Compound  Space group  Case  Theory  Result  expt.
Bi3HfIr4O14  R-3m  (21-31) surface  DFT-r2SCAN  surface energy 1.27 J m⁻²  -
TiTa3C  Pm  -  DFT-r2SCAN  mass per unit volume 13.01 g/cm³; decomposition energy (negative if stable) 76 meV per atom; crystal binding energy relative to isolated atoms 7.60 eV per atom; density of states at the Fermi energy 0.75 per eV per atom  -
Ba3P2F4  C222  -  the RPA on formation and cohesion (on r2SCAN's orbitals)  random-phase-approximation (RPA) formation energy -3.02 eV per atom; E_coh (RPA) 4.68 eV per atom  -
KFe2Ge4O11(OH)  P-1  -  r2SCAN+U  formation energy per atom -1.81 eV per atom  -
CoGaB  P2/c  -  DFT-r2SCAN  formation energy per atom -0.14 eV per atom  -
(110)-oriented rutile germanium dioxide surface  P42/mnm  -  DFT-r2SCAN  surface energy 1.20 J m⁻²  -
KMoO2  R-3m  -  r2SCAN+U, by a search for non-collinear orders  net magnetisation with non-collinear spins allowed 0.00 μB per formula unit  -
Ba2TiSiP4  C2/c  -  DFT-r2SCAN  mass per unit volume 3.75 g/cm³; decomposition energy (negative if stable) 104 meV per atom; crystal binding energy relative to isolated atoms 4.36 eV per atom  -
copper aluminate  P42/mcm  -  r2SCAN+U  cell volume per atom 11.7 Å³/atom  CuAl2O4 (Fd-3m): volume = 9.33 Å³/atom (diffraction)
SmCr2Si2  I4/mmm  -  DFT-r2SCAN  cell volume per atom 17.5 Å³/atom  -
beta-tungsten monoboride  -  -  DFT-r2SCAN  magnetic moment per atom 0.00 μB per atom  -
Li2CoO2  Ibca  -  r2SCAN+U  cell volume per atom 9.9 Å³/atom  -
V2Mn3C3  C2/m  -  DFT-r2SCAN  formation energy per atom -0.27 eV per atom  -
Ca2MnAl3  P63/mmc  -  DFT-r2SCAN  maximum local magnetic moment 3.79 μ_B; volume magnetization μ_0M 0.00 T; unsigned degree of spin polarisation at E_F 0.00 %; energy of the lowest non-ferromagnetic order relative to the ferromagnetic state -72 meV per magnetic atom  -
Fe3GaO6  Ia-3  -  r2SCAN+U  mass per unit volume 5.35 g/cm³; decomposition energy (negative if stable) 42 meV per atom  -
B3O3N  P63/mmc  -  DFT-HSE06  calculated energy band gap 6.78 eV  -